First-principles data

PET-OMat-S (machine-learned potential) gives RuBC in P6₃mc, no. 186 (remark: without LO-TO splitting) a highest phonon wavenumber at q = 0 (without LO–TO splitting) of 820 cm-1. In the lab, SiO2 (P42/mnm) shows an optical gap of 8.75 eV (single crystal, 290 K, optical absorption threshold). PBE0@PBE gives SiO₂ in I4₁/amd, no. 141 a calculated min. direct gap of 9.699 eV. EAM (force field) predicts that CoCu in R-3m, no. 166 has an elastic Debye temperature θD of 387.3 K. When TiAl2 (Cmmm) is measured, the volume is 16.09 Å³/atom (diffraction). PET-OMat-S (machine-learned potential) predicts that TiAl₂ in Cmmm, no. 65 has a volume of 15.9 Å3/atom. GW (G0W0 from PBE) predicts that SrAl₂ZrO₆ in R32, no. 155 (at 16 GPa) has a calculated min. direct gap of 5.542 eV. revTPSS gives PtPdSi₂ in Pmn2₁, no. 31 an electronic DOS in a window of about ±0.2 eV centered on the Fermi energy of 0.240 states/eV per atom. MACE-MPA-0 (machine-learned potential) predicts that PtGe₃Se₂Te₂ in C2/m, no. 12 has a volume of 23.4 Å3/atom. PET-OMat-S (machine-learned potential) gives PbLaTi₂O₆ in R32, no. 155 (remark: without LO-TO splitting) a highest phonon wavenumber at q = 0 (without LO–TO splitting) of 658 cm-1. PBE+D3(BJ) predicts that MgCdPI in P3m1, no. 156 (+1% biaxial strain in the (0001) plane, other dimensions held) (remark: without LO-TO splitting) has a highest phonon wavenumber at q = 0 (without LO–TO splitting) of 397 cm-1. GFN1-xTB (tight binding) predicts that Ti₅CN₄ in R-3m, no. 166 (-2% biaxial strain in the (0001) plane) has a strain energy of 9.095 meV/atom and a direction-averaged in-plane stress σip (positive for tension) of -8.889 GPa. SevenNet-0 (machine-learned potential) predicts that CaMnSe2 in I41/amd has a volume of 23.2 Å3/atom. PET-OMat-S+D3(BJ) (machine-learned potential) gives Na₂MgSe₂ in Ibam, no. 72 an E_form of -1.16 eV atom⁻¹. r²SCAN predicts that HfMoN₂ in P-6m2, no. 187 has a frequency of the lowest Γ-point optical mode (negative values denote imaginary frequencies) of 97.79 cm-1. PBEsol+D3(BJ) gives CaSO4 in F-43m (+2% uniaxial strain along [111], other dimensions held) (remark: doubtful) a harmonic mean of the directional hole effective masses of 3.617 mₑ. revPBE predicts that Ir₆GeAs in R-3m, no. 166 has an electronic DOS in a window of about ±0.2 eV centered on the Fermi energy of 0.793 states/eV per atom. rigid-ion Morse (force field) predicts that Ba₂ZrSnO₆ in P4/mmm, no. 123 (-1.5% biaxial strain in the (100) plane) has a strain energy of 7.745 meV/atom and a direction-averaged in-plane stress σip (positive for tension) of -5.938 GPa. GGA-PBEsol predicts that W3VO8 in C2/m has an electronic DOS in a window of about ±0.4 eV centered on the Fermi energy of 0.437 states/eV per atom. GGA-PBEsol gives BaCu2S2 in I4/mmm (-2% uniaxial strain along [100]) (remark: without LO-TO splitting) a highest phonon wavenumber at q = 0 (without LO–TO splitting) of 303 cm-1. DFT-LDA predicts that MgCdS₂ in I-42d, no. 122 has a calculated min. direct gap of 2.253 eV. GGA-PBE gives Mn₁₆HgAl₁₂ in I-43m, no. 217 a magnetic moment of 1.61 μB per atom. PBE+U predicts that Eu₂Co₁₄Al₃ in R-3m, no. 166 has a calculated band gap on the k-point mesh, which may exceed the true gap (0 if below 0.1 eV) of 0.00 eV. r²SCAN gives ZrTi₃O₈ in P2, no. 3 (-0.8% uniaxial strain along [001]) a calculated bandgap of 3.21 eV. GGA-PBEsol predicts that a sheet of CdZnCl4 (on the lattice of MgZnCl4) has a valence band maximum below the vacuum level of 7.57 eV. GGA-PBE gives TaPbSe₂ in P-6m2, no. 187 (-1% uniaxial strain along [11-20]) an electronic DOS in a window of about ±0.2 eV centered on the Fermi energy of 0.398 states/eV per atom, a Fermi-surface average of vF of 5.080 10⁵ m/s and a uniaxial stress (+ tensile, − compressive) of -1.145 GPa.